rock-salt MgS (Fm-3m), (001) surface, 10.4 Å film | PBE (remark: doubtful: it includes the strain energy of another functional's geometry) | γ_surf: 0.38 J m-2
MnS (Fm-3m) | LAK (remark: not the ground state) | mean density of states in a window of roughly ±0.4 eV centred on E_F: 0.034 states/eV per atom | spin polarization ratio near the Fermi energy: 12.21 % | highest spin magnetic moment among all atomic sites: 4.538 μB; vs experiment: ordered moment 4.54 μB (for Mn, at 4.2 K, by neutron diffraction)
Cd6Se5Te (#156), neutral selenium vacancy (V_Se) (site 2 of 5), 36 atoms/cell | r2SCAN | calculated maximum gap around the Fermi energy: 0.488 eV | calculated electronic gap between occupied and empty levels: 0.488 eV
Mg4S2TeSe (#6) | PBEsol | electron effective mass: 0.23 m0
(1 1 0) beta-thorium tetrachloride surface, 14.9 Å thick layer | HSE03 | calculated min. direct gap: 5.065 eV
Na2Te (sodium telluride) (#225), (1 1 1) facet, 8.4 Å thick layer | PBE (remark: doubtful: it includes the strain energy of another functional's geometry) | γ_surf: 0.17 J m-2
TiMo2Si6 (C222), (001) surface, 6.5 Å film | PET-MAD-S 1.6 (machine-learned potential) | γ_surf: 2.05 J m-2
GeO2 (germanium dioxide) (#139) | LDA | cell volume per atom: 12.5 Å³ per atom; vs experiment: GeO2 (P42/mnm): volume 9.21 Å³/atom (diffraction)
ZnCdSSe (#26), neutral sulfur-on-selenium antisite (S_Se), 32 atoms/cell | GLLB-SC | calculated maximum gap around the Fermi energy: 2.148 eV | calculated electronic gap between occupied and empty levels: 2.148 eV; vs experiment: Cd0.5Zn0.5S0.5Se0.5 (wurtzite, P63mc): band gap 2.43 eV (film, 300 K, optical transmission)
(1 0 0) Ni2HfSi2 surface (#139), 3.8 Å thick layer | PBE | work function: 4.41 eV
InSc4N5 (#12) | B3LYP+D3(BJ) | calculated min. direct gap: 2.812 eV
B3 zinc oxide | MACE-MPA-0 (machine-learned potential) | cell volume per atom: 12.4 Å³ per atom; vs experiment: ZnO (P63mc): volume 11.90 Å³/atom (293 K, diffraction)
orthorhombic ditungsten carbide, neutral native carbon interstitial (C_i), tungsten-rich, 24 atoms/cell | PBEsol | defect formation energy: 1.82 eV
LaB4C2 (#38), sulfur incorporated on the carbon sublattice (S_C), 1/8 substitution | PBEsol | mean density of states in a window of roughly ±0.4 eV centred on E_F: 0.140 states/eV per atom
(0 1 0) PdTiSi2 surface (#11), 7.0 Å thick layer | PBE | mean density of states in a window of roughly ±0.2 eV centred on E_F: 0.597 states/eV per atom
Sr3BaF8 (#221) | LDA | enthalpy of formation: -4.36 eV per atom
Al2InP3, (010)-oriented film, roughly 12 Å in thickness, a {110} face of the cubic parent, outermost phosphorus substituted with antimony | HSE06@PBE | calculated energy band gap: 0.88 eV
1T-hafnium diselenide, isolated sheet, 1 layer thick | r²SCAN+rVV10 | VBM depth below vacuum: 5.82 eV
ZnSn2MgO4 (#65) | r²SCAN+rVV10 | mean density of states in a window of roughly ±0.4 eV centred on E_F: 0.131 states/eV per atom
(0 1 0) In2Te2S surface (#8), 8.5 Å thick layer | LDA | VBM depth below vacuum: 5.53 eV
VZrS4 (#187), arsenic incorporated on the sulfur sublattice (As_S) (next to 3 Zr), +1% (0001) epitaxial strain, dopant fraction 1/16 | optB86b-vdW | mean density of states in a window of roughly ±0.4 eV centred on E_F: 0.583 states/eV per atom | spin polarization ratio near the Fermi energy: -12.80 % | total magnetic moment per cell: 2.811 μB | highest spin magnetic moment among all atomic sites: 0.712 μB
(11-20) GaInO3 surface (#161), 7.9 Å thick layer | PBE (remark: doubtful: it includes the strain energy of another functional's geometry) | γ_surf: 1.00 J m-2
HfZrO4 (P-4m2), neutral O vacancy (next to 2 Zr), 24-atom cell, from the pure elements | AM05 (remark: doubtful: it includes the strain energy of another functional's geometry) | defect formation energy: 5.95 eV
AlInPSb (#160), sulfur incorporated on the phosphorus sublattice (S_P), 14.3% S substitution | LDA | calculated electronic gap between occupied and empty levels: 0.000 eV
HfO2 (Pca21) | MACE-MPA-0+D3(BJ) (machine-learned potential) | cell volume per atom: 11.1 Å³ per atom; vs experiment: HfO2 (P21/c): volume 11.53 Å³/atom (diffraction)
(11-20) Cd2PI surface (#160), 8.7 Å thick layer | PBE | VBM depth below vacuum: 5.30 eV
(0 0 1) B1 lanthanum antimonide surface, 9.8 Å thick layer | rev-vdW-DF2 (remark: doubtful) | work function: 3.81 eV
CuBiOTe (P4/nmm), (100) surface, 4.0 Å film | PBE+D3(BJ) (remark: doubtful) | mean density of states in a window of roughly ±0.2 eV centred on E_F: 0.112 states/eV per atom
TaNbN2 (P-6m2) | PBE | incompressibility: 327 GPa
MgZnGe2O6 (R3), N substituting for O (3-fold site), 1 in 24 | PW91 (remark: doubtful: it includes the strain energy of another functional's geometry) | energy of substitution: 4.36 eV
LiO4I (#88), isolated sheet, 5L | PBE+D3(BJ) (remark: doubtful) | hole effective mass m_h* harmonically averaged over directions: 3.490 m0
Pb2SSe (Cm) | WC (remark: doubtful: it includes the strain energy of another functional's geometry) | enthalpy of formation: -0.48 eV per atom